Calculations on simple cubic As with SCAN yield a N(E) within ~0.2 eV of E$_{F}$ of 0.394 states/eV per atom.
Calculations on Ni$_{6}$PtMn (space group Fm$\bar{3}$m, no. 225) with WC yield a N(E) within ~0.2 eV of E$_{F}$ of 1.147 states/eV per atom, a spin polarization ratio near the Fermi energy of -47.80 % and a largest local magnetic moment (spin contribution) of 3.513 μB.
Calculations on ordered In$_{0.5}$Ga$_{0.5}$O (space group R3m, no. 160) with rev-vdW-DF2 yield a N(E) within ~0.2 eV of E$_{F}$ of 0.124 states/eV per atom.
With r²SCAN+rVV10, we obtain for WP2 (space group C2/m) (-1.5% biaxial strain in the (001) plane) a N(E) within ~0.2 eV of E$_{F}$ of 0.231 states/eV per atom.
Calculations on PtTaS$_{4}$ (space group C2/m, no. 12) (1 GPa) with PBE+D3(BJ) yield a N(E) within ~0.2 eV of E$_{F}$ of 0.554 states/eV per atom.
With LDA, we obtain for Fe$_{2}$Th (space group Fd$\bar{3}$m, no. 227) a N(E) within ~0.2 eV of E$_{F}$ of 1.587 states/eV per atom, a spin polarization ratio near the Fermi energy of -46.07 % and a largest local magnetic moment (spin contribution) of 1.360 μB.
Calculations on a sheet of PtSe with LDA yield a N(E) within ~0.2 eV of E$_{F}$ of 0.620 states/eV per atom.
Calculations on PtTi$_{3}$Si$_{4}$ (space group Pm, no. 6) (+2% strain applied along the [001] axis) with LAK yield a N(E) within ~0.2 eV of E$_{F}$ of 0.542 states/eV per atom.
Calculations on ordered Sn$_{0.3}$Ge$_{0.7}$ (space group R3m, no. 160) ((0001) biaxial strain, ε = +0.75%) with r²SCAN+rVV10 yield a N(E) within ~0.2 eV of E$_{F}$ of 0.095 states/eV per atom.
Calculations on Cd$_{2}$Zr (space group I4/mmm, no. 139) ((001) biaxial strain, ε = -1.5%) with LDA yield a N(E) within ~0.2 eV of E$_{F}$ of 0.630 states/eV per atom and a Fermi velocity averaged over the Fermi surface of 5.596 10⁵ m/s.
Calculations on CrMoW$_{2}$N$_{4}$ (space group P$\bar{3}$m1, no. 164) (-2% strain applied along the [0001] axis) with AM05 (remark: doubtful: the average over energy may be far from the value at the Fermi level itself, and can even change the other way) yield a N(E) within ~0.2 eV of E$_{F}$ of 0.463 states/eV per atom.
With PBEsol, we obtain for Si4Ge3Sn (space group P3m1) a N(E) within ~0.2 eV of E$_{F}$ of 0.094 states/eV per atom.
With PBEsol, we obtain for alpha-Hf a N(E) within ~0.2 eV of E$_{F}$ of 0.792 states/eV per atom, an unscreened plasma energy averaged over polarisation directions of 4.248 eV, an in-plane Drude plasma frequency of 4.161 eV, a c-axis unscreened plasma energy of 4.418 eV, a ρ × λ (directional average) of 13.55 10⁻¹⁶ Ω m² and a ρλ figure of merit for basal-plane transport of 15.09 10⁻¹⁶ Ω m².
Calculations on NiW (space group P4/mmm, no. 123) ((001) biaxial strain, ε = -2.4%) with PBE (remark: doubtful: the average over energy may be far from the value at the Fermi level itself, and can even change the other way) yield a N(E) within ~0.2 eV of E$_{F}$ of 1.021 states/eV per atom.
With RPBE, we obtain for AlB$_{3}$N$_{2}$As$_{2}$ (space group R3m, no. 160) a N(E) within ~0.2 eV of E$_{F}$ of 0.035 states/eV per atom.
Calculations on Ru$_{3}$LuB$_{2}$ (space group P6/mmm, no. 191) ((0001) plane strained biaxially by +3%, remaining dimensions unchanged) with WC yield a N(E) within ~0.2 eV of E$_{F}$ of 0.686 states/eV per atom.
With r2SCAN, we obtain for Mo$_{4}$TaTi (space group P2/m, no. 10) ((001) biaxial strain, ε = +1.5%) a N(E) within ~0.2 eV of E$_{F}$ of 0.774 states/eV per atom, a ΔE vs. the undeformed cell of 6.799 meV/atom and a ⟨σ$_{∥}$⟩ (tension positive) of 4.776 GPa.
Calculations on MnVCaSrO$_{6}$ (space group Pmmm, no. 47) with PBEsol (remark: doubtful) yield a N(E) within ~0.2 eV of E$_{F}$ of 0.202 states/eV per atom, a spin polarization ratio near the Fermi energy of -63.08 % and a largest local magnetic moment (spin contribution) of 2.430 μB.
Calculations on Pt3NiAl4 (space group R3) (+1% biaxial strain in the (0001) plane) with r2SCAN yield a N(E) within ~0.2 eV of E$_{F}$ of 0.184 states/eV per atom, a ΔE vs. the undeformed cell of 2.864 meV/atom and a ⟨σ$_{∥}$⟩ (tension positive) of 3.185 GPa.
With r2SCAN, we obtain for TiTaRuCo5 (space group Pmm2) (+2% biaxial strain in the (100) plane) a N(E) within ~0.2 eV of E$_{F}$ of 0.979 states/eV per atom, a ΔE vs. the undeformed cell of 10.36 meV/atom and a ⟨σ$_{∥}$⟩ (tension positive) of 6.861 GPa.
Calculations on Sn$_{2}$In$_{2}$Ag (space group Fmm2, no. 42) with optB88-vdW yield a N(E) within ~0.2 eV of E$_{F}$ of 0.473 states/eV per atom.
With PBE, we obtain for CaCu5-type Co$_{5}$La (space group P6/mmm, no. 191) ((0001) biaxial strain, ε = -2%) a N(E) within ~0.2 eV of E$_{F}$ of 1.597 states/eV per atom, a spin polarization ratio near the Fermi energy of -80.42 %, a largest local magnetic moment (spin contribution) of 1.480 μB, a ΔE vs. the undeformed cell of 6.101 meV/atom and a ⟨σ$_{∥}$⟩ (tension positive) of -3.546 GPa. Experiment gives unstrained Co5La (P6/mmm) an ordered moment of 1.6 μB (for Co, 293 K, time-of-flight neutron powder diffraction).
Calculations on AsRuO$_{3}$ (space group R3m, no. 160) ((0001) biaxial strain, ε = +1.6%) with r2SCAN yield a N(E) within ~0.2 eV of E$_{F}$ of 0.672 states/eV per atom, a ΔE vs. the undeformed cell of 4.267 meV/atom and a ⟨σ$_{∥}$⟩ (tension positive) of 3.312 GPa.
With PBEsol, we obtain for MoCrN$_{2}$ (space group Pmm2, no. 25) (fixed WMoN$_{2}$ cell) a N(E) within ~0.2 eV of E$_{F}$ of 0.827 states/eV per atom, a spin polarization ratio near the Fermi energy of 32.64 % and a largest local magnetic moment (spin contribution) of 1.114 μB.
Calculations on SnNbS2Se2 (space group P-6m2) (at 1.5 GPa) with PBE+D3(BJ) yield a N(E) within ~0.2 eV of E$_{F}$ of 0.491 states/eV per atom.
Calculations on WNbS$_{2}$Se$_{2}$ (space group P3m1, no. 156) ((0001) plane strained biaxially by -2.4%, remaining dimensions unchanged) with PBE+D3(BJ) yield a N(E) within ~0.2 eV of E$_{F}$ of 0.456 states/eV per atom, a ΔE vs. the undeformed cell of 18.01 meV/atom and a ⟨σ$_{∥}$⟩ (tension positive) of -6.380 GPa.
With PBEsol, we obtain for Hf2ZrCN2 (space group Imm2) (+1% biaxial strain in the (001) plane) a N(E) within ~0.2 eV of E$_{F}$ of 0.260 states/eV per atom.
With PBE, we obtain for MoTiN$_{2}$ (space group P4/mmm, no. 123) a N(E) within ~0.2 eV of E$_{F}$ of 0.600 states/eV per atom and a Fermi velocity averaged over the Fermi surface of 5.231 10⁵ m/s.
With WC, we obtain for Ti$_{4}$C$_{3}$N (space group R$\bar{3}$m, no. 166) ((0001) biaxial strain, ε = -2.25%) a N(E) within ~0.2 eV of E$_{F}$ of 0.228 states/eV per atom.
With PBEsol+SOC, we obtain for rock-salt LaSe (space group Fm-3m) a N(E) within ~0.2 eV of E$_{F}$ of 0.609 states/eV per atom and a Fermi velocity averaged over the Fermi surface of 6.674 10⁵ m/s.
Calculations on GaEu$_{3}$O (space group Pm$\bar{3}$m, no. 221) (+3% strain applied along the [111] axis) with r²SCAN+rVV10 (remark: doubtful) yield a N(E) within ~0.2 eV of E$_{F}$ of 1.608 states/eV per atom and a spin polarization ratio near the Fermi energy of 47.98 %.
Calculations on YLa (space group P$\bar{6}$m2, no. 187) (4 GPa) with r2SCAN yield a N(E) within ~0.2 eV of E$_{F}$ of 1.468 states/eV per atom.